Simulation summary

According to r²SCAN, NiAg4Cu3 (C2/m) has a mean distance from the Ni site to its 12 nearest neighbours of 2.727 Å.
According to PBEsol, AuLaO₂ (Pnnm) (+1.5% biaxial strain in the (010) plane, other dimensions held) has an energy relative to the unstrained cell of 4.587 meV/atom and a mean in-plane stress, positive in tension of 2.943 GPa.
At the LDA level, TaZr₄C₅ (I4/m) shows a density of states within about 0.2 eV of the Fermi level of 0.210 states/eV per atom.
According to PBEsol, InCo₂MnN (P4/mmm) (+0.8% uniaxial strain along [001]) has an energy relative to the unstrained cell of 0.194 meV/atom and a uniaxial stress, positive in tension of 1.322 GPa.
Measurements on unstrained NbB (Cmcm) find a volume of 11.39 Å³/atom (diffraction). According to PET-MAD-S 1.6 (machine-learned potential), CrB-type NbB (Cmcm) (+2.25% biaxial strain in the (001) plane) has a volume of 11.9 Å³/atom.
At the r²SCAN level, Pt₆HfY (Amm2) shows a density of states within about 0.4 eV of the Fermi level of 0.462 states/eV per atom and an energy relative to the P4/mmm order of 3.643 meV/atom.
According to r²SCAN, Zr₂Cu₄Te₅S (Cm) has a lattice constant a of 20.10 Å, a lattice constant b of 4.052 Å, a lattice constant c of 7.310 Å, a density of 6.248 g/cm³, a mean distance to the nearest neighbour of 2.540 Å and a β of the conventional cell of 98.74 °.
At the r²SCAN level, SnZrHf₄N₈ (Amm2) (+2.4% uniaxial strain along [010]) shows a volume of 12.2 Å³/atom.
According to LDA, Ca₄Mg₂As₂BiSb (Cm) (-0.5% uniaxial strain along [001]) has an electron effective mass of 0.30 m_e.
At the PBEsol level, MnZrGe (P-62m) (spins up-up-down) shows a density of states within about 0.2 eV of the Fermi level of 1.021 states/eV per atom, a spin polarisation near the Fermi level of -6.58 %, a largest spin moment on one atom of 2.249 μB and an energy relative to the parallel start of 48.04 meV per Mn atom.
According to evGW0@r2SCAN, C₇H₃ClN₂O₂ (P-1) (at 4.5 GPa) has a calculated band gap of 5.29 eV.
According to rVV10, PdNb₂ (Fmmm) has a formation energy of -0.23 eV/atom.
At the r²SCAN level, Ge₅MoRh₄ (P4/mmm) shows a bulk modulus of 194 GPa.
In experiments on ZnAg (Pm-3m), the volume is 15.72 Å³/atom (diffraction). At the r²SCAN level, B2 ZnAg shows a volume of 15.6 Å³/atom.
At the HSE06 level, AlLaF₆ (Fm-3m) (-2% uniaxial strain along [110]) shows a calculated smallest direct gap of 9.261 eV, an energy relative to the unstrained cell of 1.094 meV/atom and a uniaxial stress, positive in tension of -0.971 GPa.
At the PBEsol level, CoPd₆Fe (P4/mmm) shows a density of 11.30 g/cm³, a mean distance to the nearest neighbour of 2.693 Å, a lattice constant a of 3.810 Å, a lattice constant c of 7.630 Å and a mean distance from the Co site to its 12 nearest neighbours of 2.693 Å.
According to WC, NbTlF₈ (Amm2) (remark: doubtful: it includes the strain energy of another functional's geometry) has a formation energy of -2.53 eV/atom.
According to HSE06, AlZn₂Y (P6₃/mmc) (on the lattice of YPd2Al) has a calculated band gap of 0.00 eV.
At the r²SCAN level, HfZrIr2Co2In2 (P-4m2) (-0.8% biaxial strain in the (001) plane) shows a volume of 16.3 Å³/atom.
At the PET-OMat-S (machine-learned potential) level, Mn16SnGe (C2/m) (+3.6% uniaxial strain along [010]) shows an energy relative to the unstrained cell of 7.923 meV/atom and a uniaxial stress, positive in tension of 5.731 GPa.
According to PBEsol, In₄HgP₄S (R3m) has a calculated smallest direct gap of 0.324 eV.
Measurements on OsS2 (Pa-3) find a volume of 14.79 Å³/atom (diffraction). According to PET-OMAD-S+D3(BJ) (machine-learned potential), OsS₂ (osmium disulfide) (Pnnm) has a volume of 14.9 Å³/atom.
According to HSE06, Ni₂ZnBr₆ (P-31m) (remark: doubtful: it includes the strain energy of another functional's geometry) has a formation energy of -1.02 eV/atom.
According to r²SCAN, GaIn₆ScN₈ (P3m1) has a hole mass (harmonic mean over directions) of 0.313 m_e and a median energy of the optical transitions of 5.349 eV.